Computed values

According to PBEsol, In3AsSb2 (Imm2) (+1.5% uniaxial strain along [100]) (remark: without LO-TO splitting) has a highest zone-center phonon frequency of 205 cm⁻¹.
At the GW (G₀W₀@PBE) level, hexagonal diamond elemental silicon (-1.2% uniaxial strain parallel to [1-100]) shows a calculated band gap of 0.77 eV. As measured, unstrained Si (4-layer polytype, P63/mmc) has a band gap of 1.2 eV (optical transmission).
At the PBE level, cadmium indium selenide (Aem2, #39) shows a density of 5.130 g/cm³, a mean distance to the nearest neighbour of 2.624 Å, a lattice constant a of 8.501 Å, a lattice constant b of 8.476 Å and a lattice constant c of 11.82 Å. As measured, CdIn2Se4 (tetragonal pseudocubic, P-42m) has a density of 5.54 g/cm³.
At the PBE level, ordered CrW0.5Mo0.5N2 (P3m1, #156) (remark: doubtful) shows a density of states within about 0.4 eV of the Fermi level of 0.603 states/eV per atom.
According to SevenNet-l3i5 (machine-learned potential), Gd2TiAlO6 (Fm-3m, #225) has a volume of 11.1 Å³ per atom.
According to PBEsol, ordered Ge0.125Si0.875 (Pmm2, #25) (1 GPa) has a longest distance from Ge to its first shell of neighbours of 2.387 Å and a change in volume of -1.066 %.
According to PBEsol, copper(II) oxide (Cmc21, #36) has a density of states within about 0.4 eV of the Fermi level of 1.036 states/eV per atom.
According to PBE0@PBE, ordered Sn0.5Si0.5O2 (P63, #173) (12 GPa) has a calculated smallest direct gap of 5.684 eV.
According to PBE+D3(BJ), NbW2MoS8 (P3m1, #156) (under biaxial strain of +1.6% in the (0001) plane, other dimensions fixed) (remark: doubtful) has a density of states within about 0.4 eV of the Fermi level of 0.189 states/eV per atom.
At the PBEsol level, trimagnesium diarsenide (Pn-3m, #224) (biaxial ε_∥ = +2.4%, (001) plane) shows an energy relative to the unstrained cell of 8.377 meV/atom and a mean in-plane stress, positive in tension of 2.322 GPa.
According to HSE06@PBE, GeSi2O6 (C222, #21) (under biaxial strain of +3.6% in the (100) plane, other dimensions fixed) has a calculated smallest direct gap of 6.132 eV.
According to PBE, Ta2SiGe3 (Amm2) (on the lattice of W2SiGe3) has a density of states within about 0.2 eV of the Fermi level of 0.268 states/eV per atom.
According to PET-OMAD-S+D3(BJ) (machine-learned potential), gallium(III) phosphide has a shear modulus (Hill average) of 45.59 GPa, a Young's modulus (Hill average) of 115.8 GPa, an elastic constant C11 of 124.4 GPa, an elastic constant C12 of 64.04 GPa, an elastic constant C44 of 60.09 GPa and a Poisson's ratio (Hill average) of 0.271. Measurements on it find a shear modulus of 55.3 GPa (isotropic average of measured elastic constants), a Young's modulus of 140 GPa, a C11 of 143.6 GPa (single crystal, Brillouin scattering), a C12 of 62 GPa (cubic), a C44 of 71.6 GPa (293 K) and a Poisson's ratio of 0.244 (isotropic average of measured elastic constants).
At the PBE level, NaZn2Ta3O10 (P4/mmm, #123) shows a lowest optical phonon at the zone centre (negative if imaginary) of -180.7 cm⁻¹.
At the PBEsol level, ordered PtNiSi0.5Ge1.5 (Pm, #6) (+1% strain along [001], no Poisson relaxation) shows a density of states within about 0.2 eV of the Fermi level of 0.373 states/eV per atom, an energy relative to the unstrained cell of 0.752 meV/atom and a uniaxial stress, positive in tension of 2.214 GPa.
At the CHGNet 0.3.0 (machine-learned potential) level, ZrTi2O6 (C2) (-1.5% biaxial strain in the (100) plane) shows a volume of 21.4 Å³ per atom.